Calculated properties

Formula	Symmetry	System	Theory	Remark	Result	experiment
monoclinic Rb2Te5	C2/m, No. 12	-	DFT (PBEsol)	-	mean atomic volume 37.9 Å³ per atom	-
trigonal MgYCuP2	P3m1, No. 156	-	DFT (r2SCAN)	-	mean atomic volume 18.9 Å³ per atom	-
fluorite-type SrCl2	Fm-3m	+2.4% biaxial strain in the (111) plane	hybrid DFT (HSE06)	-	theoretical Eg^dir 6.718 eV	unstrained SrCl2 (Fm-3m): band gap 7.5 eV
ScInS3	R3c	on the lattice of ScBiS3	r²SCAN+D3(BJ)-ATM	-	theoretical energy gap 1.79 eV	-
BSiPN4	R3	+4.5% biaxial strain in the (10-10) plane	DFT (r2SCAN)	-	lowest ω_opt(Γ) (< 0 if imaginary) 252.5 1/cm; relative permittivity εr (electronic contribution, averaged over directions) 3.649; orientationally averaged refractive index in the long-wavelength limit 1.910	-
monoclinic Ag2Au2SnPbO4	C2, No. 5	+1% biaxial strain parallel to (001)	DD-r²SCANH	-	theoretical Eg^dir 2.067 eV	-
orthorhombic Cu2SiO3	Cmc2_1, No. 36	-1.6% biaxial strain parallel to (100)	rVV10	-	mean atomic volume 13.2 Å³ per atom	-
monoclinic NaLiSrBr4	Cm, No. 8	at 2 GPa	hybrid DFT (HSE06)	-	theoretical energy gap 5.56 eV	-
orthorhombic cadmium diphosphide (CdP2)	Pna2_1, No. 33	-	DFT (PBEsol)	-	lowest ω_opt(Γ) (< 0 if imaginary) 56.19 1/cm; relative permittivity εr (electronic contribution, averaged over directions) 10.03; orientationally averaged refractive index in the long-wavelength limit 3.167	CdP2 (P43212): refractive index 3.422 (single crystal, at 632.8 nm, in the basal plane, 293 K); CdP2 (tetragonal): electronic permittivity 7.7 (single crystal, along c, 300 K, infrared reflectivity oscillator fit)
orthorhombic GaAl2P2N	Imm2, No. 44	-	hybrid DFT (HSE06)	-	mean atomic volume 16.7 Å³ per atom	-
rhombohedral YGaH6	R-3m, No. 166	-	PET-OMat-S (machine-learned potential)	without LO-TO splitting	ω_max(Γ) 1537 1/cm	-
MgCd2Te3	Pm	-	mBEEF	-	mean atomic volume 34.8 Å³ per atom	-